First-principles data

Formula	Symmetry	System	Theory	Remark	Bulk modulus K [GPa]	experimental value
MgGeSbAs	I212121, no. 24	1/1 SL	PET-MAD-S 1.6 (machine-learned potential)	-	48	-
Zn4AuCuPt2La2	P-4m2, no. 115	1/1 SL	PET-OMAD-S (machine-learned potential)	doubtful: it relaxed to a cell whose proportions differ from the given one's by over 8%	94	-
NiCuO2	Pmmm, no. 47	3/3 SL	r2SCAN meta-GGA	-	188	-
Al3FeLa	Pm-3m, no. 221	-	DFT (PBEsol)	-	94	-
Zn2PbBaSb2F2	P21/m, no. 11	2/2 SL	PET-MAD-S 1.6 (machine-learned potential)	-	31	-
SiSn	F-43m	-	DFT (PBEsol)	-	62	-
3R-NbS2	R3m	-	HSE06+D3(BJ)	-	64	bulk modulus 57 GPa (3-layer polytype, powder X-ray diffraction in a diamond anvil cell to 14 GPa)
Pb2SeS	P-3m1	3 + 3 superlattice	SevenNet-0 (machine-learned potential)	-	45	-